Calculated properties

chromium manganese arsenide CrMnAs2 in Pmc21, No. 26 / DFT-PBE / volume per atom: 14.8 Å3/atom
sodium copper selenide NaCuSe in F-43m, No. 216 / DFT-HSE06 / volume per atom: 20.2 Å3/atom; vs experiment: NaCuSe (P4/nmm): volume = 19.11 Å³/atom (diffraction)
intermetallic Hf7Os4Ir5Sn4 in R3m, No. 160 / DFT-PBE / volume per atom: 18.6 Å3/atom
lithium titanium selenide Li2TiSe2 in P-3m1, No. 164 / DFT-r2SCAN / volume per atom: 18.4 Å3/atom
KAu3(CN)4 in R-3m, No. 166 / DFT-r2SCAN / volume per atom: 20.1 Å3/atom
molybdenum monoboride in Pnma, No. 62 / DFT-r2SCAN / volume per atom: 10.3 Å3/atom; vs experiment: MoB (I41/amd): volume = 10.23 Å³/atom (diffraction)
AgCu3O4 in R-3 / DFT-r2SCAN / volume per atom: 10.6 Å3/atom
L21 YAg2In / DFT-PBE / volume per atom: 21.5 Å3/atom; vs experiment: volume = 20.66 Å³/atom (diffraction)
Ti3Pd3Si2As in P-62m / DFT-r2SCAN / volume per atom: 15.1 Å3/atom
CaPt2B in P6222 / DFT-r2SCAN / volume per atom: 16.3 Å3/atom
LaAsO3 in P21/m, No. 11 / DFT-r2SCAN / volume per atom: 14.2 Å3/atom
Cs2NaCrF6 in R-3m / DFT-PBE / volume per atom: 18.0 Å3/atom; vs experiment: volume = 17.06 Å³/atom (diffraction)
silver nickel oxide Ag6Ni5O8 in P2/m, No. 10 / DFT-r2SCAN / volume per atom: 12.0 Å3/atom
cesium chromium tribromide in P4/mbm, No. 127 / r²SCAN+U+rVV10 / volume per atom: 30.3 Å3/atom; vs experiment: CsCrBr3 (P63mc): volume = 32.44 Å³/atom (diffraction)
intermetallic SrZnSn in P63/mmc, No. 194 / DFT-r2SCAN / volume per atom: 28.4 Å3/atom
calcium gold antimonide CaAuSb in P63/mmc, No. 194 / DFT-r2SCAN / volume per atom: 25.7 Å3/atom; vs experiment: volume = 23.85 Å³/atom (diffraction)
cesium titanium telluride Cs2TiTe3 in Cmcm, No. 63 / DFT-PBE / volume per atom: 44.1 Å3/atom
HgMn2O4 in I41/a / r²SCAN+U / volume per atom: 12.3 Å3/atom
Cs2NaVCl6 in Fm-3m / r²SCAN+U+rVV10 / volume per atom: 27.0 Å3/atom; vs experiment: volume = 27.72 Å³/atom (296 K, diffraction)
rorisite (CaClF) in P4/nmm / r²SCAN0 / volume per atom: 17.0 Å3/atom; vs experiment: volume = 17.23 Å³/atom (diffraction)
Fe(OH)F in Pnma, No. 62 / r²SCAN+U / volume per atom: 9.9 Å3/atom
cubic thallium hafnium chloride / DFT-PBE / volume per atom: 30.2 Å3/atom
gadolinium rhodium bismuth hydride GdRhBiH2 in P63/mmc, No. 194 / DFT-r2SCAN / volume per atom: 15.3 Å3/atom
intermetallic VIrBe2 in F-43m, No. 216 / DFT-r2SCAN / volume per atom: 11.2 Å3/atom